Calculated properties

yttrium tantalum oxide YTaO₄ (space group P2₁/c), (010) surface plane, 7.4 Å thick / PBEsol / electron affinity 3.93 eV
GeGa₂Te₄ (space group R3m) / LDA (remark: doubtful: the k-mesh, or the interpolation on it, may be too coarse) / DOS within ~0.2 eV of EF 0.251 states/eV per atom
ordered Mg₀.₂₅Cd₀.₂₅Zn₀.₅Se (space group Cm) / PBEsol / average nearest-neighbor distance around Se (CN = 4) 2.522 angstrom
ordered Mg₀.₅Hg₀.₅Se₀.₅Te₀.₅(11-20) slab (space group R3m), 8.9 Å thick / PBEsol / calculated smallest valence-to-conduction band gap at the same k-point 1.459 eV
titanium nickel silicide TiNiSi₄ (space group R-3m) / PBE / DOS within ~0.4 eV of EF 0.346 states/eV per atom
aluminum tantalum oxide AlTaO₄, film with its surfaces parallel to the (001) planes, about 10 Å thick, with selenium in place of the outermost oxygen / optB88-vdW / calculated electronic band gap 1.23 eV
rhombohedral GeSe, free-standing 2D crystal, 5L / rev-vdW-DF2 (remark: doubtful) / work function Φ 5.42 eV [measured: GeSe (Pnma): work function 5.27 eV (photoemission)]
GaAlNAs (space group P3m1), neutral Ga vacancy, 36-atom cell, from the pure elements / PBE / defect formation enthalpy ΔHf 1.00 eV
niobium arsenide NbAs (space group I4₁md), (100) surface plane, 6.9 Å thick / HSEsol / calculated electronic band gap 0.00 eV [measured: bulk NbAs (I41md): band gap 0 eV (metallic, no gap)]
Janus PtSSe (space group P3m1), neutral Pt vacancy, 27-atom cell, from the pure elements / PBE+D3(BJ) / defect formation enthalpy ΔHf 2.45 eV
NiAs-type CrSb (space group P63/mmc), (11-20) surface, 6.0 Å film / PBE / DOS within ~0.4 eV of EF 0.668 states/eV per atom / spin polarisation near the Fermi level 26.11 % / largest single-site spin moment (m_max) 3.361 μB
FeTeS(100) slab (space group Pmn2₁), 9.0 Å thick / revTPSS (remark: doubtful) / ionization potential (IP) 4.83 eV
Ga₃As₂Sb(11-20) slab (space group P3m1), 8.3 Å thick / SevenNet-0 (machine-learned potential) / E_surf 0.43 J m⁻²
B2 TiOs (space group Pm-3m) / PBE (remark: doubtful) / average Fermi velocity 6.432 10⁵ m/s
rocksalt NaF (space group Fm-3m) / PBEsol / atomic volume 12.4 Å^3/atom [measured: volume 12.44 Å³/atom (303 K, diffraction)]
2H-SnS₂, Ga on the Sn site, 1 out of 9 / PBE+D3(BJ) / substitutional energy 0.78 eV
magnesium titanium oxide MgTiO₃ (space group C2/m) / HSE03 / calculated largest eigenvalue gap in the neighborhood of the Fermi level 4.163 eV / calculated energy gap between occupied and unoccupied states 4.163 eV [measured: MgTiO3 (geikielite, R-3): band gap 3.7 eV]
ordered Ga₀.₇₅Al₀.₂₅Sb (space group R3m), Sn on the Ga site (site 1 of 3), 1 out of 12 / PBE (remark: doubtful) / substitutional energy 0.69 eV
aluminum indium gallium nitride Al₄In₇GaN₁₂ (space group P3m1) / HSE06@PBE / calculated largest eigenvalue gap in the neighborhood of the Fermi level 1.524 eV / calculated energy gap between occupied and unoccupied states 1.524 eV
tin oxide SnO, neutral vacant O site in a sheet, O-rich case, periodic cell with 36 atoms / MACE-MPA-0 (machine-learned potential) / defect formation enthalpy ΔHf 2.87 eV
zirconium tantalum nitride ZrTaN₂ (space group C2/m) / PET-MAD-S 1.6 (machine-learned potential) / atomic volume 11.3 Å^3/atom
cesium nickel palladium selenide Cs₂NiPd₂Se₄ (space group Fmmm) / PBE / atomic volume 30.4 Å^3/atom
GeSi5N8 (space group Pm), neutral N interstitial, 28-atom cell / PBE / greatest distance moved by any host atom 0.180 angstrom
trigonal Te (space group P3121), (10-11) surface, 11.6 Å film / PBE / work function Φ 5.18 eV [measured: Te (P3121): work function 4.7 eV (polycrystal, preferred literature value)]